RhFeSrAs2 (I-4m2), (100) surface, 4.0 Å thick film by hybrid DFT (HSE06) => calculated bandgap energy 0.00 eV
Cu2SiSSe2 (Cmc2_1), (100) surface, 17.0 Å thick film by DFT (r2SCAN) => calculated bandgap energy 1.45 eV
La2OSe2 (Cmc21), (110) surface, 8.0 Å film by hybrid DFT (HSE06) => calculated bandgap energy 2.93 eV
NiIr2 (Immm), (001) surface, 11.7 Å thick film by optB88-vdW => calculated bandgap energy 0.00 eV
Ga2BaGe2 (I4/mmm), (100) surface, 17.8 Å thick film by HSE12s => calculated bandgap energy 0.00 eV
Zn4AgNi, slab cut parallel to the (100) plane, approximately 13 Å in thickness, {001}-oriented in the parent tetragonal frame, cadmium in place of the outermost zinc by hybrid DFT (HSE06) => calculated bandgap energy 0.00 eV
CuAu2Pd2 (C2/m) by hybrid DFT (HSE06) => calculated bandgap energy 0.00 eV
Pd2PtNi7Co2 (I4mm) by DFT-PBEsol => calculated bandgap energy 0.00 eV
PdMn2Hf3 (P4/mmm), (110) surface, 9.0 Å thick film by DFT-PBEsol => calculated bandgap energy 0.00 eV
ThNCl (P4/nmm), (100) surface, 12.1 Å thick film by DFT-PBEsol => calculated bandgap energy 2.43 eV; vs measured: bulk ThNCl (P4/nmm): band gap 3.79 eV (UV-vis diffuse reflectance)
ZrCuAl (P-6m2), (11-20) surface, 4.2 Å film by DFT-PBEsol => calculated bandgap energy 0.00 eV
Ru3Co3Ni2 (Pmm2) by DFT (r2SCAN) => calculated bandgap energy 0.00 eV
CaAs2 (P21/m), (010) surface, 3.8 Å film by DFT-PBEsol => calculated bandgap energy 0.00 eV
ordered Hg0.8Zn0.2Se0.4Te0.6 (Imm2), (100) surface, 6.6 Å thick film by hybrid DFT (HSE06) => calculated bandgap energy 1.33 eV
ScPtNiGa (P63mc), (10-10) surface, 7.2 Å film by HISS+SOC => calculated bandgap energy 0.00 eV
Ga3RhSc3Si2 (P-62m), (10-10) surface, 5.7 Å thick film by HSE12 => calculated bandgap energy 0.00 eV